Computed values

villiaumite (sodium fluoride) by r2SCAN -> V/N 12 Å³/atom; vs experiment: volume = 12.49 Å³/atom (341 K, diffraction)
CaSnO3 [R-3], -2% uniaxial strain along [11-20] by HSE06 -> V/N 13 Å³/atom; vs experiment: unstrained CaSnO3 (R-3): volume = 13.29 Å³/atom (diffraction)
CoCu₃Al₂ [Cmmm] by SevenNet-0 (machine-learned potential) -> V/N 12 Å³/atom
Li₃YSc₂S₃Te₃ [P31m], +1.6% (10-10) biaxial strain by r2SCAN -> V/N 25 Å³/atom
La2PtCu [Amm2] by HSE06 -> V/N 26 Å³/atom
In₄As₃Sb [R3m], -1% (0001) biaxial strain by PBEsol -> V/N 29 Å³/atom
SnPbGe₃Si₃ [Pm], +1% (001) biaxial strain by HSE06 -> V/N 25 Å³/atom
Hf₄InGa [C2/m] by r2SCAN+SOC -> V/N 21 Å³/atom
In₂Ti₂O₇ [C2/m], -2% (001) biaxial strain by PBEsol -> V/N 13 Å³/atom
TlSnBr₃ [R-3] by LDA (remark: doubtful: it relaxed to a cell whose proportions differ from the given one's by over 8%) -> V/N 34 Å³/atom
TiPt₆Pd [P4/mmm], -2% (001) biaxial strain by HSE06 -> V/N 15 Å³/atom
Cd₃Hg₂SSe₄ [R3m] by r2SCAN+rVV10+SOC -> V/N 28 Å³/atom
Sr₃Zn₃BiAs₂H₃ [R3] by r2SCAN+SOC -> V/N 20 Å³/atom
KNaSnF₆ [P312] by r2SCAN -> V/N 17 Å³/atom; vs experiment: KNaSnF6 (Pna21): volume = 15.98 Å³/atom (diffraction)
15R-zinc sulfide by PET-OMAD-S (machine-learned potential) -> V/N 19 Å³/atom; vs experiment: volume = 19.85 Å³/atom (15-layer polytype, diffraction)
indium antimonide by SCAN -> V/N 35 Å³/atom; vs experiment: volume = 33.85 Å³/atom (diffraction)